Computed values

Ni2PCl (P-4m2), +1% biaxial strain in the (001) plane; PBE; lowest optical phonon at the zone centre (negative if imaginary) 111.7 cm⁻¹
B11 TiAg (P4/nmm), +1.5% uniaxial strain along [100]; EAM (force field); lowest optical phonon at the zone centre (negative if imaginary) 85.97 cm⁻¹
GeSi2 (I-4m2), +2% uniaxial strain along [001], other dimensions held; PET-OMAD-S (machine-learned potential); lowest optical phonon at the zone centre (negative if imaginary) 96.29 cm⁻¹
ZnO (F-43m), -1.5% biaxial strain in the (111) plane; Tersoff (force field); lowest optical phonon at the zone centre (negative if imaginary) 669.1 cm⁻¹
ordered Ge0.375Si0.625 (Amm2), +3% biaxial strain in the (001) plane; PBEsol; lowest optical phonon at the zone centre (negative if imaginary) 76.64 cm⁻¹
Al3Ge (P63/mmc); PBE; lowest optical phonon at the zone centre (negative if imaginary) 60.94 cm⁻¹
KLaZr2O6 (Amm2); SevenNet-l3i5 (machine-learned potential); lowest optical phonon at the zone centre (negative if imaginary) -35.07 cm⁻¹
SnMgO2, freestanding sheet; LDA; lowest optical phonon at the zone centre (negative if imaginary) 205.5 cm⁻¹
BaSrF4 (P4/nmm), +1% biaxial strain in the (001) plane; PBEsol; lowest optical phonon at the zone centre (negative if imaginary) 63.17 cm⁻¹; mean electronic relative permittivity 2.347; long-wavelength refractive index (mean over directions) 1.532; birefringence (extraordinary less ordinary index) -0.004
TiPtSi (Pnma); PET-MAD-S 1.6 (machine-learned potential); lowest optical phonon at the zone centre (negative if imaginary) 70.57 cm⁻¹
ordered Ga0.5Al0.5As (P3m1); PET-MAD-S 1.6 (machine-learned potential); lowest optical phonon at the zone centre (negative if imaginary) 70.36 cm⁻¹
LaLuAl2O6 (P-3m1); MACE-MPA-0 (machine-learned potential); lowest optical phonon at the zone centre (negative if imaginary) 84.62 cm⁻¹
Ni3Sn3Si (Cm); PET-OMat-S (machine-learned potential); lowest optical phonon at the zone centre (negative if imaginary) 79.89 cm⁻¹
In2GaAs3 (I-4m2); LDA; lowest optical phonon at the zone centre (negative if imaginary) 49.83 cm⁻¹
NaLaZr2O6 (Imm2); PBEsol; lowest optical phonon at the zone centre (negative if imaginary) -46.04 cm⁻¹; mean electronic relative permittivity 4.840; long-wavelength refractive index (mean over directions) 2.200
AlGaN2 (P3m1), -0.5% uniaxial strain along [1-100]; PBE; lowest optical phonon at the zone centre (negative if imaginary) 181.2 cm⁻¹; mean electronic relative permittivity 5.181; long-wavelength refractive index (mean over directions) 2.276; vs experiment: Al0.5Ga0.5N (alloy, P63mc): electronic permittivity = 4.4 (film, in the basal plane, infrared ellipsometry)